Computed values

Crystal; Space group; Case; Functional; Remark; Result; expt.
Mg8Pt4Pd2ZnCu; P2/m; -; DFT-r2SCAN; -; average DOS within approximately ±0.4 eV of the Fermi level 0.329 states/eV per atom; -
La3Cu4Ga4; I-43m; -; DFT-r2SCAN; -; average DOS within approximately ±0.4 eV of the Fermi level 0.440 states/eV per atom; -
InSb; Cmcm; +1% (100) biaxial strain; DFT-HSE06; -; average DOS within approximately ±0.4 eV of the Fermi level 0.327 states/eV per atom; -
Sc4ZrO; C2/c; +3% strain applied along the [100] axis; DFT-PBEsol; -; "average DOS within approximately ±0.4 eV of the Fermi level 1.164 states/eV per atom; elastic strain energy 6.296 meV/atom; applied uniaxial stress (σ > 0 for tension) 3.506 GPa"; -
SnHg2Zn3Se6; C2; -; DFT (LDA); -; average DOS within approximately ±0.4 eV of the Fermi level 0.167 states/eV per atom; -
TiMo3Se2Te6; P3m1; -1% (0001) biaxial strain; r2SCAN+rVV10; -; "average DOS within approximately ±0.4 eV of the Fermi level 0.260 states/eV per atom; elastic strain energy 2.742 meV/atom; mean in-plane stress (negative in compression) -1.617 GPa"; -
Y2Mo2O7; Fd-3m; pressurized to 5 GPa; DFT-PBEsol; -; "average DOS within approximately ±0.4 eV of the Fermi level 0.314 states/eV per atom; spin polarization around the Fermi energy 75.21 %; max. atomic spin moment ms 1.677 Bohr magnetons"; -
HfMn2Ga5; I4/mmm; ferromagnetic (100) planes stacked antiferromagnetically; BEEF-vdW; -; "average DOS within approximately ±0.4 eV of the Fermi level 0.652 states/eV per atom; max. atomic spin moment ms 2.963 Bohr magnetons"; -
Fe2B; I4/mcm; parallel spin configuration; DFT-PBEsol; -; "average DOS within approximately ±0.4 eV of the Fermi level 0.864 states/eV per atom; spin polarization around the Fermi energy -5.02 %; max. atomic spin moment ms 1.686 Bohr magnetons"; Fe2B (tetragonal CuAl2-type, I4/mcm): ordered moment = 1.9 μB (for Fe)
Ti4GaC3 MAX phase; -; -; DFT-r2SCAN; -; average DOS within approximately ±0.4 eV of the Fermi level 0.244 states/eV per atom; -
Rh2AgGe; P4/mmm; P4/mmm ordered phase, 67% dissimilar pairs; HISS+SOC; -; average DOS within approximately ±0.4 eV of the Fermi level 0.361 states/eV per atom; -
NbZrN2; C2/m; -; DFT (LDA); -; average DOS within approximately ±0.4 eV of the Fermi level 0.381 states/eV per atom; -
MnCo2Al2Ga2; P-4m2; -; TASK; -; "average DOS within approximately ±0.4 eV of the Fermi level 0.483 states/eV per atom; spin polarization around the Fermi energy 7.76 %; max. atomic spin moment ms 3.380 Bohr magnetons"; -
Pt5SSe4Te5; P3m1; +0.5% (0001) biaxial strain; DFT (LDA); -; average DOS within approximately ±0.4 eV of the Fermi level 0.372 states/eV per atom; -
Pb3In2Zn2P4; P-3m1; -; BLYP; -; average DOS within approximately ±0.4 eV of the Fermi level 0.285 states/eV per atom; -
Hf3TiBi2As2; P-6m2; -; DFT-r2SCAN; -; "average DOS within approximately ±0.4 eV of the Fermi level 0.353 states/eV per atom; configurational energy (P3m1 ordering taken as zero) 1.776 meV/atom"; -
GeIn4STe6; P-3m1; -2% (0001) biaxial strain; MS0; -; average DOS within approximately ±0.4 eV of the Fermi level 0.292 states/eV per atom; -
LiVTe2; P-3m1; -; DFT-r2SCAN; -; "average DOS within approximately ±0.4 eV of the Fermi level 0.589 states/eV per atom; configurational energy (P63/mmc ordering taken as zero) 128.3 meV/atom"; -
Sc4CoRu3C8; I-42m; at 6 GPa; DFT-HSE06; -; average DOS within approximately ±0.4 eV of the Fermi level 0.321 states/eV per atom; -
In3Ga5N7Sb; Pm; -; PBEsol+D3(BJ); -; average DOS within approximately ±0.4 eV of the Fermi level 0.103 states/eV per atom; -
Ag2CuInS4; Ama2; -; N12; -; average DOS within approximately ±0.4 eV of the Fermi level 0.676 states/eV per atom; -
orthorhombic Cu3Ge; -; -; AM05; -; average DOS within approximately ±0.4 eV of the Fermi level 0.269 states/eV per atom; -
SrCuMnGe2; C2; -; HSEsol; not the ground state; "average DOS within approximately ±0.4 eV of the Fermi level 0.291 states/eV per atom; spin polarization around the Fermi energy 6.25 %; max. atomic spin moment ms 3.925 Bohr magnetons"; -
U4Te3O4; I4/mmm; -; optPBE-vdW; doubtful; "average DOS within approximately ±0.4 eV of the Fermi level 1.695 states/eV per atom; spin polarization around the Fermi energy 95.38 %"; -
BaCuCrAs2; I-4m2; two-up, one-down spin sequence; WC; -; "average DOS within approximately ±0.4 eV of the Fermi level 0.753 states/eV per atom; spin polarization around the Fermi energy 7.77 %; max. atomic spin moment ms 2.364 Bohr magnetons; relative energy (ferromagnetic start = 0) 207.0 meV per Cr atom"; -
Al3P2As; C2/m; Immm ordered phase; HSE03; -; average DOS within approximately ±0.4 eV of the Fermi level 0.265 states/eV per atom; -
Zr3As4; I-43d; -; MS-PBEl; -; average DOS within approximately ±0.4 eV of the Fermi level 0.245 states/eV per atom; -
CuSn2Sb3; Cc; pressurized to 4 GPa; DFT-r2SCAN; -; average DOS within approximately ±0.4 eV of the Fermi level 0.106 states/eV per atom; -
Cd2SnS3; Immm; -; DFT-r2SCAN; -; average DOS within approximately ±0.4 eV of the Fermi level 0.092 states/eV per atom; -
ZrRuCoGa; P42/mmc; -; OFR2; -; average DOS within approximately ±0.4 eV of the Fermi level 0.342 states/eV per atom; -
Fe2Ni9Ge; P4/mmm; -; DFT-PBEsol; -; "average DOS within approximately ±0.4 eV of the Fermi level 0.827 states/eV per atom; spin polarization around the Fermi energy -41.41 %; GH 100.1 GPa; aggregate Young's modulus Y (VRH) 260.8 GPa; elastic modulus C11 309.2 GPa; elastic modulus C12 178.0 GPa"; -
MnIr4Ge6; I-42m; keeping the MnCo4Ge6 lattice; GAM; -; "average DOS within approximately ±0.4 eV of the Fermi level 0.203 states/eV per atom; spin polarization around the Fermi energy -26.72 %; max. atomic spin moment ms 4.166 Bohr magnetons"; -